trigonal Rb3V5O14 in P31m
functional: DFT-r2SCAN
mean atomic volume: 15.8 Å³/atom
experiment: volume = 15.76 Å³/atom (296 K, diffraction)

orthorhombic K2AuAs in Cmcm
functional: DFT-HSE06
mean atomic volume: 30.3 Å³/atom

monoclinic KSbS2 in C2/c
functional: DFT-r2SCAN
mean atomic volume: 29.8 Å³/atom

tetragonal Pt2B in P4/mmm, no spin
functional: DFT-r2SCAN
mean atomic volume: 13.3 Å³/atom

monoclinic CaBC5 in C2
functional: DFT-r2SCAN
mean atomic volume: 10.8 Å³/atom

orthorhombic K2Pd3S4 in Fddd
functional: DFT-r2SCAN
mean atomic volume: 23.5 Å³/atom

InPb2Bi in P4/mmm
functional: DFT-r2SCAN
mean atomic volume: 30.5 Å³/atom

orthorhombic Ba3Al2Ge2 in Immm
functional: DFT-r2SCAN
mean atomic volume: 32.1 Å³/atom

Cs6O2Te in P-31m
functional: r2SCAN+rVV10
mean atomic volume: 41.1 Å³/atom

orthorhombic TiIn3 in Cmmm
functional: DFT-r2SCAN
mean atomic volume: 22.2 Å³/atom

trigonal LiNi2Ge2 in P-3m1
functional: DFT-r2SCAN
mean atomic volume: 13.2 Å³/atom

Sr4Al4Si4H3 in P3m1
functional: DFT-r2SCAN
mean atomic volume: 20.3 Å³/atom

Li2AgCuTe2 in Pmc21
functional: r2SCAN+rVV10
mean atomic volume: 20.4 Å³/atom

Al6Si4Sb in R-3c
functional: DFT-PBEsol
mean atomic volume: 17.5 Å³/atom

InMo3Se3 in P63/m
functional: r2SCAN+rVV10
mean atomic volume: 21.9 Å³/atom

KPtH2 in P4/mmm
functional: DFT-r2SCAN
mean atomic volume: 14.2 Å³/atom